Computed values

[HSE06] scheelite-type barium molybdate in #88: static relative permittivity = 10; vs measured: static permittivity = 8.6 (polycrystal, microwave dielectric measurement)
[revPBE+D3] wolframite-type MgWO4 in P2/c: static relative permittivity = 14; vs measured: static permittivity = 18 (298 K, eps22 component, 5-500 kHz)
[revPBE] α-tellurium dioxide: static relative permittivity = 24; vs measured: static permittivity = 23.4 (single crystal, 298 K)
[r2SCANh] alpha-GeSe in Pnma: static relative permittivity = 15
[BLYP] CuSO4 in Pnma: static relative permittivity = 12; vs measured: static permittivity = 10.31 (291 K, at 63 MHz, powder value converted to compact solid, high-frequency powder measurement)
[revPBE+D3] rock-salt rubidium bromide in #225: static relative permittivity = 5; vs measured: static permittivity = 5 (at 2 MHz)
[r²SCAN] B3 aluminium phosphide: static relative permittivity = 9; vs measured: static permittivity = 9.8 (zincblende, 298 K)
[RPBE] TbPO4 in I41/amd: static relative permittivity = 10; vs measured: static permittivity = 8.5 (ceramic, microwave frequency)
[HSE06+D3] wurtzite cadmium selenide in #186: static relative permittivity = 9; vs measured: static permittivity = 10.6 (hexagonal, 298 K)
[r²SCAN] stibiocolumbite (NbSbO4): static relative permittivity = 65
[PBE0] monoclinic samarium orthophosphate in #14: static relative permittivity = 11; vs measured: static permittivity = 11.1 (ceramic, at microwave frequency)
[r²SCAN] orthorhombic Bi1 Mg2 O6 V1 in #62: static relative permittivity = 12
[HSE06] calcite calcium carbonate in #167: static relative permittivity = 8; vs measured: static permittivity = 8.67 (calcite)
[PBE0] magnesia: static relative permittivity = 10; vs measured: static permittivity = 9.65 (cubic, 298 K)
[HSE06] monoclinic sodium aluminum fluoride in #14: static relative permittivity = 7; vs measured: static permittivity = 8.13 (cryolite)
[r²SCAN] monoclinic Ca3 O9 Si2 Zr1 in #14: static relative permittivity = 12; vs measured: static permittivity = 10.6 (ceramic, at microwave frequency)